MS2 gives the orthorhombic AlGaPAs (010) surface [Pmc21, #26] (thickness t = 6.8 Å) an electron affinity of 3.97 eV.
DFT (PBE) predicts that the (100) surface of NaCuO2 [C2/m] (11.5 Å film) has an electron affinity of 5.15 eV.
HSE06@PBE gives the ferroelectric LN (11-20) surface [R3c, #161] (thickness t = 7.8 Å) an electron affinity of 3.42 eV. In the lab, LiNbO3 (R3c) shows an electron affinity of 1.5 eV.
DFT-LDA predicts that a thin film exposing the (110) face of titania (thickness: approx. 10 Å) has an electron affinity of 6.51 eV.
DFT (PBEsol) predicts that the monoclinic hafnium zirconate (001) surface [P21/c, #14] (thickness t = 10.8 Å) has an electron affinity of 3.15 eV.
DFT (PBEsol) predicts that the (10-10) surface of lonsdaleite (carbon) [P63/mmc, #194] (H-passivated thin film, t = 6.5 Å) has an electron affinity of 0.90 eV.
DFT (PBEsol) gives the (001) surface of monoclinic GaAlO3 [C2/m] (22.2 Å film) an electron affinity of 4.76 eV.
BLYP gives the (010) surface of CsGeBr2Cl [Cm] (8.0 Å film) an electron affinity of 2.67 eV.
HSE06@PBE predicts that a freestanding sheet of monoclinic AgP2SbSe6 [C2, #5] (layer count 2) has an electron affinity of 3.83 eV.
DFT-LDA predicts that the cubic magnesia (110) surface [Fm-3m, #225] (thickness t = 6.0 Å) has an electron affinity of 3.07 eV. In experiments on MgO (Fm-3m), the electron affinity is 0.85 eV.
DFT (PBE) predicts that a (100) film of InGaO3 (about 13 Å thick (on the ordered crystal's own axes), with Sc for the outermost In) has an electron affinity of 3.92 eV.
rSCAN gives the orthorhombic In3AsSb2 (010) surface [Imm2, #44] (thickness t = 13.5 Å) an electron affinity of 4.22 eV.
HSE06@PBE gives a freestanding sheet of trigonal Mg4H2O5 [P-3m1, #164] (1-layer) an electron affinity of 0.83 eV.
DFT-LDA gives a sheet of α-SnSe [Pnma] (3 layers) an electron affinity of 3.97 eV. As measured, SnSe (orthorhombic (GeS-type, Pnma)) has an electron affinity of 4.03 eV ((100) face, photoemission plus optical absorption).
DFT (PBE) predicts that the rhombohedral CaTlScN2 (11-20) surface [R3m, #160] (thickness t = 6.8 Å) has an electron affinity of 2.33 eV.
optB88-vdW gives the alpha-germanium monotelluride (11-20) surface [R3m, #160] (thickness t = 6.2 Å) an electron affinity of 4.28 eV. As measured, GeTe (R3m) has an electron affinity of 4.2 eV (2e+20 carriers per cm³, from Al-Al2O3-GeTe junction, tunnelling).